DFT results

monoclinic GaSbTe3 in Cc
functional: SevenNet-l3i5 (machine-learned potential)
isotropic shear modulus μ (Hill approximation): 4.99 GPa
Young's modulus (Voigt–Reuss–Hill average): 13.22 GPa
Poisson's ratio (Voigt–Reuss–Hill average): 0.325
isotropic aggregate VP: 1.904 km s⁻¹
vt (polycrystal): 0.971 km s⁻¹
Debye temperature ΘD from the average sound velocity: 98.06 K

NaCl-type gallium arsenide
functional: GFN1-xTB (tight binding)
isotropic shear modulus μ (Hill approximation): 19.28 GPa
Young's modulus (Voigt–Reuss–Hill average): 52.86 GPa
energy relative to zinc blende: 214.4 meV atom⁻¹
experiment: GaAs (F-43m): Young's modulus 117 GPa; GaAs (phase not stated): shear modulus 46.6 GPa (isotropic average)

wurtzite indium arsenide in P63mc
functional: BLYP
remark: doubtful
isotropic shear modulus μ (Hill approximation): 22.26 GPa
Young's modulus (Voigt–Reuss–Hill average): 55.91 GPa
c11: 69.47 GPa
c12: 27.21 GPa
c13: 16.77 GPa
c33: 83.27 GPa
experiment: InAs (F-43m): shear modulus 28 GPa, Young's modulus 74 GPa

cubic cadmium sulfide in F-43m, keeping the CdSe lattice
functional: PBE
isotropic shear modulus μ (Hill approximation): 18.08 GPa
Young's modulus (Voigt–Reuss–Hill average): 44.48 GPa
c11: 43.60 GPa
c12: 19.35 GPa
c44: 23.64 GPa
experiment: unstrained CdS (P63mc): Young's modulus 41 GPa (polycrystal, 298 K); unstrained CdS (hexagonal, P63mc): shear modulus 15 GPa (293 K, polycrystal average from single-crystal data)

CoSb3 in Im-3
functional: SevenNet-0 (machine-learned potential)
isotropic shear modulus μ (Hill approximation): 19.61 GPa
Young's modulus (Voigt–Reuss–Hill average): 54.45 GPa
c11: 119.7 GPa
c12: 62.44 GPa
c44: 15.16 GPa
Poisson's ratio (Voigt–Reuss–Hill average): 0.389
experiment: shear modulus 57 GPa (skutterudite, 298 K, 95% dense), Young's modulus 148 GPa (skutterudite, 298 K, 99% dense), Poisson's ratio 0.23 (skutterudite, 298 K, 99% dense)

Na2HOI in Pnma
functional: PBEsol
isotropic shear modulus μ (Hill approximation): 5.18 GPa
Young's modulus (Voigt–Reuss–Hill average): 13.59 GPa
Poisson's ratio (Voigt–Reuss–Hill average): 0.311
isotropic aggregate VP: 2.679 km s⁻¹
vt (polycrystal): 1.403 km s⁻¹

tetragonal AuNi6Al in P4/mmm
functional: EAM (force field)
isotropic shear modulus μ (Hill approximation): 45.83 GPa
Young's modulus (Voigt–Reuss–Hill average): 122.5 GPa
c11: 158.8 GPa
c12: 107.9 GPa
c13: 108.0 GPa
c33: 159.3 GPa

orthorhombic PdPtNi6 in Pmm2
functional: PET-OMat-S (machine-learned potential)
isotropic shear modulus μ (Hill approximation): 63.45 GPa
Young's modulus (Voigt–Reuss–Hill average): 171.9 GPa

Ga2AlP2Sb in P3m1
functional: r²SCAN
isotropic shear modulus μ (Hill approximation): 45.69 GPa
Young's modulus (Voigt–Reuss–Hill average): 113.9 GPa
c11: 143.2 GPa
c12: 43.47 GPa
c13: 36.01 GPa

fcc cobalt
functional: MACE-MPA-0 (machine-learned potential)
isotropic shear modulus μ (Hill approximation): 105.5 GPa
Young's modulus (Voigt–Reuss–Hill average): 270.4 GPa
c11: 292.7 GPa
c12: 162.9 GPa
c44: 146.1 GPa
Poisson's ratio (Voigt–Reuss–Hill average): 0.281
experiment: Young's modulus 199.7 GPa (β (fcc), 298 K), C11 225 GPa (298 K), C12 160 GPa (298 K), C44 92 GPa (298 K), Poisson's ratio 0.337 (β (fcc), 298 K); Co (P63/mmc): shear modulus 77.47 GPa (averaged experimental value referred to 0 K)

In4P2AsSb in P-42m
functional: PBE+D3(BJ)
remark: doubtful
isotropic shear modulus μ (Hill approximation): 22.30 GPa
Young's modulus (Voigt–Reuss–Hill average): 58.75 GPa
c11: 72.92 GPa
c12: 45.24 GPa
c13: 42.45 GPa
c33: 76.30 GPa

2H-SiC in P63mc, started as wurtzite
functional: PBEsol
isotropic shear modulus μ (Hill approximation): 183.0 GPa
Young's modulus (Voigt–Reuss–Hill average): 431.4 GPa
c11: 502.3 GPa
c12: 112.7 GPa
c13: 59.70 GPa
experiment: SiC (phase not stated): shear modulus 168 GPa (298 K), Young's modulus 430 GPa (fibre)

cubic K2TaVO6 in Fm-3m
functional: r²SCAN
isotropic shear modulus μ (Hill approximation): 125.4 GPa
Young's modulus (Voigt–Reuss–Hill average): 311.5 GPa
c11: 378.2 GPa
c12: 112.5 GPa
c44: 120.7 GPa

tetragonal GeSiS4 in I-4
functional: PBEsol
isotropic shear modulus μ (Hill approximation): 16.72 GPa
Young's modulus (Voigt–Reuss–Hill average): 40.75 GPa
c11: 47.63 GPa
c12: -2.39 GPa
c13: 24.52 GPa

rhombohedral Mg3InGaO6 in R3m
functional: MACE-MPA-0 (machine-learned potential)
isotropic shear modulus μ (Hill approximation): 50.47 GPa
Young's modulus (Voigt–Reuss–Hill average): 134.0 GPa
c11: 195.8 GPa
c12: 105.4 GPa
c13: 88.12 GPa
c33: 212.7 GPa

double perovskite BYNO
functional: PET-OMAD-S (machine-learned potential)
isotropic shear modulus μ (Hill approximation): 77.30 GPa
Young's modulus (Voigt–Reuss–Hill average): 195.8 GPa
c11: 282.3 GPa
c12: 68.19 GPa
c44: 62.03 GPa
Poisson's ratio (Voigt–Reuss–Hill average): 0.266
experiment: Young's modulus 217 GPa (nanoindentation)

trigonal BiSbSe2 in P3m1
functional: PET-OMat-S+D3(BJ) (machine-learned potential)
isotropic shear modulus μ (Hill approximation): 18.37 GPa
Young's modulus (Voigt–Reuss–Hill average): 47.24 GPa
c11: 70.51 GPa
c12: 23.93 GPa
c13: 26.75 GPa
c33: 43.28 GPa

cubic potassium cadmium trichloride in Pm-3m
functional: PET-OMAD-S (machine-learned potential)
isotropic shear modulus μ (Hill approximation): 13.58 GPa
Young's modulus (Voigt–Reuss–Hill average): 35.97 GPa
c11: 63.91 GPa
c12: 19.17 GPa
c44: 9.61 GPa
Poisson's ratio (Voigt–Reuss–Hill average): 0.324

cubic Y3InN4 in Pm-3m, keeping the Sc3InN4 lattice
functional: r²SCAN
isotropic shear modulus μ (Hill approximation): 177.2 GPa
Young's modulus (Voigt–Reuss–Hill average): 456.6 GPa
c11: 734.2 GPa
c12: 172.9 GPa
c44: 129.1 GPa

monoclinic SiGe in Cm
functional: Tersoff (force field)
isotropic shear modulus μ (Hill approximation): 56.06 GPa
Young's modulus (Voigt–Reuss–Hill average): 138.2 GPa

Sc2PbSi in Pmn21
functional: PET-OMat-S (machine-learned potential)
isotropic shear modulus μ (Hill approximation): 38.98 GPa
Young's modulus (Voigt–Reuss–Hill average): 98.44 GPa
Poisson's ratio (Voigt–Reuss–Hill average): 0.263
isotropic aggregate VP: 4.452 km s⁻¹
vt (polycrystal): 2.525 km s⁻¹
Debye temperature ΘD from the average sound velocity: 297.9 K

tetragonal Ni9Pt2Co in P4/mmm
functional: MACE-MPA-0 (machine-learned potential)
isotropic shear modulus μ (Hill approximation): 97.32 GPa
Young's modulus (Voigt–Reuss–Hill average): 254.2 GPa
c11: 304.3 GPa
c12: 175.7 GPa
c13: 176.7 GPa
c33: 301.0 GPa

MgCdSc4Se8 in F-43m
functional: PET-OMat-S (machine-learned potential)
isotropic shear modulus μ (Hill approximation): 20.12 GPa
Young's modulus (Voigt–Reuss–Hill average): 54.06 GPa
c11: 74.40 GPa
c12: 49.05 GPa
c44: 27.43 GPa

cubic CoNiAl2 in Fm-3m
functional: MACE-MPA-0 (machine-learned potential)
isotropic shear modulus μ (Hill approximation): 82.98 GPa
Young's modulus (Voigt–Reuss–Hill average): 215.3 GPa
c11: 239.4 GPa
c12: 145.7 GPa
c44: 121.6 GPa
Poisson's ratio (Voigt–Reuss–Hill average): 0.297

trigonal AgCuRu in P3m1
functional: PET-OMat-S (machine-learned potential)
isotropic shear modulus μ (Hill approximation): 59.91 GPa
Young's modulus (Voigt–Reuss–Hill average): 160.0 GPa
c11: 290.3 GPa
c12: 139.2 GPa
c13: 93.73 GPa
c33: 241.9 GPa

Tl2BiSbTe4 in C2/m
functional: PET-OMat-S (machine-learned potential)
isotropic shear modulus μ (Hill approximation): 12.82 GPa
Young's modulus (Voigt–Reuss–Hill average): 33.27 GPa

CuPt-ordered GaAlAs2 in R3m
functional: LDA
isotropic shear modulus μ (Hill approximation): 44.22 GPa
Young's modulus (Voigt–Reuss–Hill average): 110.6 GPa
Poisson's ratio (Voigt–Reuss–Hill average): 0.251
Vickers hardness predicted by an empirical model: 6.677 GPa
isotropic aggregate VP: 5.377 km s⁻¹

rhombohedral GeSi11 in R3
functional: LDA
isotropic shear modulus μ (Hill approximation): 61.72 GPa
Young's modulus (Voigt–Reuss–Hill average): 152.1 GPa
c11: 188.1 GPa
c12: 54.16 GPa
c13: 38.55 GPa

GaSn2N in P63/mmc
functional: PET-OMAD-S (machine-learned potential)
isotropic shear modulus μ (Hill approximation): 20.51 GPa
Young's modulus (Voigt–Reuss–Hill average): 55.27 GPa
c11: 104.4 GPa
c12: 49.74 GPa
c13: 43.44 GPa
c33: 72.62 GPa

hexagonal MgCu4O5 in P63mc
functional: SevenNet-l3i5 (machine-learned potential)
remark: doubtful: it relaxed to a cell whose proportions differ from the given one's by over 8%
isotropic shear modulus μ (Hill approximation): 8.97 GPa
Young's modulus (Voigt–Reuss–Hill average): 26.22 GPa
c11: 147.7 GPa
c12: 140.0 GPa
c13: 101.5 GPa
c33: 109.1 GPa

rhombohedral Bi2Sb2S3Te3 in R3m
functional: PBE+D3(BJ)
isotropic shear modulus μ (Hill approximation): 23.92 GPa
Young's modulus (Voigt–Reuss–Hill average): 59.74 GPa
c11: 89.82 GPa
c12: 23.67 GPa
c13: 25.37 GPa

fluorite hafnium oxide
functional: PBEsol
isotropic shear modulus μ (Hill approximation): 120.6 GPa
Young's modulus (Voigt–Reuss–Hill average): 315.3 GPa
energy relative to the P21/c phase: 69.45 meV atom⁻¹
experiment: HfO2 (P21/c): shear modulus 109.2 GPa (powder, sonic resonance at room temperature); HfO2 (phase not stated): Young's modulus 220 GPa